In the lab, Zn2SiO4 (R-3) shows a volume of 12.46 Å³/atom (diffraction).
Task: estimate the DFT-HSE06 result for Zn2SiO4-II.
Answer: cell volume per atom 11 Å³ per atom

Task: estimate the MACE-MPA-0 (machine-learned potential) result for a Cd-for-In substitution (Cd_In) in BiIn2Mg [#123] (1 out of 16) (remark: doubtful: it relaxed to a cell whose proportions differ from the given one's by over 8%).
Answer: substitution energy E_sub 0.0 eV

Q: What does r²SCAN+D3(BJ) give for an atomically thin sheet of TaHf2Te6 [#12] (1 layer thick)?
A: The vacuum work function is 4.6 eV.

When KBr (Fm-3m) is measured, the ionisation energy is 8.37 eV (photoelectric threshold).
Q: What does DFT-HSE06 give for the (001) surface of rock-salt KBr [Fm-3m] (13.1 Å film)?
A: The valence band maximum below the vacuum level is 6.8 eV.

Q: What does DFT-HSE06 give for the SnRbCl3 (100) surface [#11] (d_slab = 22.0 Å)?
A: The valence band maximum below the vacuum level is 6.3 eV.

Task: estimate the AM05 result for Hf2RuSi2 [C2/m].
Answer: electronic density of states near the Fermi level (within about 0.4 eV) 0.488 states/eV per atom

Q: What does DFT-r2SCAN give for a Sb-for-P substitution (Sb_P) in AlGa3PAs3 [#156] (1 out of 4)?
A: The calculated width of the largest electronic gap close to EF is 1.081 eV and the calculated E_LUMO − E_HOMO is 1.081 eV.

Task: estimate the mBEEF result for a neutral Ni-on-Ta antisite defect (Ni_Ta) in Ni7Ta [#225] (cell size N_atoms = 32).
Answer: electronic density of states near the Fermi level (within about 0.4 eV) 0.853 states/eV per atom, spin polarisation near the Fermi level -65.98 %, total magnetization of the cell 14.12 μB and maximum site-projected spin moment 1.036 μB

Task: estimate the mTASK result for a neutral vacancy on the Pd sublattice (V_Pd) (site 2 of 5) in AuPd14Zr [#123] (cell size N_atoms = 32).
Answer: electronic density of states near the Fermi level (within about 0.4 eV) 1.043 states/eV per atom

Task: estimate the mBEEF result for a S-for-Se substitution (S_Se) (next to 1 Cu and 2 In) in AlIn4CuSe8 [#111] (1 out of 16) (remark: doubtful: it includes the strain energy of another functional's geometry).
Answer: substitution energy E_sub -0.1 eV

Task: estimate the HSE12 result for the Bi2IrSc4 (101) surface [#140] (d_slab = 12.3 Å).
Answer: calculated band-gap energy 0.0 eV

Task: estimate the DFT-HSE06 result for SnCa2Te3 [#71].
Answer: G_VRH 24.66 GPa, Young's modulus E in the Hill approximation 61.60 GPa, ν (Hill average) 0.249, longitudinal sound velocity vl (polycrystalline) 3.867 km/s, polycrystalline shear wave velocity 2.236 km/s and ΘD (elastic) 231.2 K